compound  symmetry  case  measured  functional  remark  CBM effective mass [mₑ]
Al₄P₃As  #115  -  -  PBEsol  -  0.30
InAlP₂  #156  -  -  PBEsol  -  0.35
zinc-blende AlP  F-43m  +0.5% biaxial strain in the (001) plane  -  PBE+D3  doubtful: the result may have an error that comes from the set-up or the analysis  0.34
antifluorite lithium selenide  -  under 8 GPa pressure  -  PBEsol  -  0.34
MgZnO₂  #122  -  -  PBEsol  -  0.27
zinc blende ZnS  #216  under 2.5 GPa pressure  ZnS (cubic, F-43m) at ambient pressure: electron mass = 0.34 m_e  revPBE+D3(BJ)  -  0.19
wurtzite boron phosphide  #186  +0.8% (112̄0) biaxial strain  unstrained BP (zincblende, F-43m): electron mass = 0.67 m_e (300 K)  LDA  -  0.33
gallium phosphide  -  +0.8% (001) biaxial strain  GaP (F-43m): electron mass = 0.25 m_e (n-type, cyclotron mass, B along [100], pulsed-field cyclotron resonance)  AM05  -  0.32
potassium tetrabromoplatinate(II)  #123  -  -  r²SCAN  -  0.72
lithium indium oxide  #141  +2% (001) biaxial strain  -  PBE  -  0.30
wurtzite ZnO  P63mc  at 6 GPa  ZnO (P63mc) at ambient pressure: electron mass = 0.3 m_e  PBE+D3(BJ)  -  0.16
CaCdC2O6  R-3  -  -  r²SCAN  -  0.82
defect chalcopyrite zinc gallium telluride  #82  -  -  PBE+D4  -  0.20
B6P  R-3m  +2.4% biaxial strain in the (0001) plane, other dimensions held  -  WC  -  0.37
AlB₂N₂P  #119  under uniaxial strain of -1.2% in the [100] direction  -  PBEsol  -  0.33
cristobalite-type boron arsenate  -  -  -  MS2  -  0.66
antifluorite sodium telluride  -  under 2 GPa pressure  -  r²SCAN+D3(BJ)  -  0.24
SnS2  I-42d  -  -  AM05  -  0.33
HfSiC₂  #160  under uniaxial strain of +2% in the [0001] direction  -  r²SCAN  doubtful  0.63
rock-salt AgCl  Fm-3m  at 4 GPa  AgCl (Fm-3m) at ambient pressure: electron mass = 0.431 m_e (polaron mass, cyclotron resonance)  PBEsol  -  0.25
gold(I) sulfide  #224  -  -  PBE  -  0.44
NaGaTe₂  #122  -  -  LDA  -  0.18
zinc blende cadmium sulphide  #216  -  CdS (P63mc): electron mass = 0.2 m_e (300 K)  PBEsol+D3  -  0.13
w-BN  P63mc  +2.25% shear strain between [11-20] and [0001]  -  revPBE  -  0.43